TiPdZn2 [F-43m, no. 216] by DFT (r2SCAN) -> E_f -0.42 eV per atom
Ta2WAl9 [Fmmm, no. 69] by DFT (r2SCAN) -> electron-phonon coupling parameter 0.459, 300 K electron mean free path 7.660 nm
Ti3HfC3N [Amm2, no. 38] by WC -> density of electronic states g(E) within roughly 0.2 eV on either side of the Fermi level 0.235 states/eV per atom
Li2MgHgF6 [R3, no. 146], +3% strain along [0001], no Poisson relaxation by GLLB-SC -> calculated E_g^dir 5.932 eV
In2GaAl2As5 [I-4m2, no. 119] by DFT-PBEsol -> electron effective mass 0.04 m0
MgZn2SeTe2 [P3m1, no. 156], +2.4% axial strain in the [0001] direction by hybrid DFT (HSE06) -> calculated E_g^dir 1.442 eV
AlIn3SbAs3 [Pm, no. 6] by DFT-PBEsol -> atomic volume 28.2 Å^3/atom
Ga2Al4P3As3 [P3m1, no. 156] by DFT (LDA) -> atomic volume 21.1 Å^3/atom
Ba2ReH7 [Cm, no. 8], -0.8% equibiaxial strain in (001) by DFT (r2SCAN) -> static dielectric constant 10.9
HfTiP [P-62m, no. 189] by WC -> atomic volume 15.8 Å^3/atom
NaAg2InCl6 [R3, no. 146], -4.5% biaxial (0001) strain at constant perpendicular cell length by MACE-MPA-0 (machine-learned potential) -> energy relative to the unstrained structure 23.22 meV/atom, half-trace of the in-plane stress tensor (compression negative) -3.557 GPa
Mg2CuSn [F-43m] by DFT (LDA) -> density of electronic states g(E) within roughly 0.2 eV on either side of the Fermi level 0.425 states/eV per atom
Li2LaBiTe4 [P2/m, no. 10] by HISS+SOC -> calculated E_g^dir 1.391 eV, m_h* (harmonic average over directions) 0.254 m0
CsAgH3 [I4/mmm, no. 139] by BEEF-vdW -> m_h* (harmonic average over directions) 0.758 m0
NiAl4Ga [P4/mmm, no. 123] by hybrid DFT (HSE06) -> density of electronic states g(E) within roughly 0.2 eV on either side of the Fermi level 0.239 states/eV per atom
Zr2PdSb3 [P-4m2, no. 115] by SCAN -> atomic volume 22.1 Å^3/atom
Pd5In [P-62m] by DFT (r2SCAN) -> crystallographic density D_x 11.46 g/cm3, mean NN distance 2.786 Å, length of lattice vector a 4.842 Å, c lattice constant 4.616 Å, mean distance between the palladium site and the 12 closest atoms 2.805 Å
CdGa2PbAs4 [I-42m, no. 121] by DFT-PBEsol -> softest optical mode frequency at q = 0 (negative if unstable) 49.01 cm^-1
In2AlP2Sb [Cm] by DFT-PBEsol -> E_f -0.22 eV per atom
Al3VO4Cl4 [Fmm2], on the lattice of Sc3VO4Cl4 by r²SCAN+D3(BJ) -> highest spin moment of any atom 1.682 Bohr magnetons
TaAg2 [Cmcm, no. 63] by vdW-DF-C09 -> density of electronic states g(E) within roughly 0.2 eV on either side of the Fermi level 0.649 states/eV per atom
Li2Zn2AsP [Cm, no. 8], +2.4% axial strain in the [100] direction by DFT (r2SCAN) -> atomic volume 16.0 Å^3/atom
Cs2TiIBr4Cl [I4mm, no. 107] by DD-RSH-CAM+SOC -> calculated energy band gap 3.42 eV
Zr2CrMn2Fe [C2/m] by r²SCAN+rVV10 (remark: doubtful) -> density of electronic states g(E) within roughly 0.4 eV on either side of the Fermi level 0.752 states/eV per atom, spin polarisation in the vicinity of the Fermi level 12.64 %, highest spin moment of any atom 2.986 Bohr magnetons, mixing enthalpy with respect to R-3m Zr2CrMn3 and R-3m Zr2CrFe3 -142.5 meV/atom
RbSbO2 [C2/c, no. 15] by LAK (remark: doubtful: it includes the strain energy of another functional's geometry) -> E_f -1.76 eV per atom
Co2Ni3Cu [P4/mmm] by DFT-PBEsol -> net spin moment 0.85 Bohr magnetons per atom
BaCdH2O2At2 [Cm] by hybrid DFT (HSE06) -> E_f -1.52 eV per atom
chalcopyrite cadmium silicon diphosphide by DFT-PBEsol -> E_f -0.20 eV per atom; vs measured: formation enthalpy -108.8 kJ/mol
Hg2Ge2Sb3As [C2, no. 5] by DFT (r2SCAN) -> E_f 0.06 eV per atom
Na2PtS2 [Immm, no. 71] by hybrid DFT (HSE06) -> atomic volume 20.1 Å^3/atom
hafnium(IV) oxide [Pmn21, no. 31] by GW (G0W0 from LDA) (remark: doubtful: the k-points may have missed a band edge, or a crossing of bands) -> calculated E_g^dir 5.973 eV; vs measured: HfO2 (monoclinic, P21/c): smallest direct gap 5.61 eV (powder, 300 K, diffuse reflectance)
MgCuPd2 [P4/mmm, no. 123] by hybrid DFT (HSE06) (remark: doubtful) -> density of electronic states g(E) within roughly 0.2 eV on either side of the Fermi level 0.156 states/eV per atom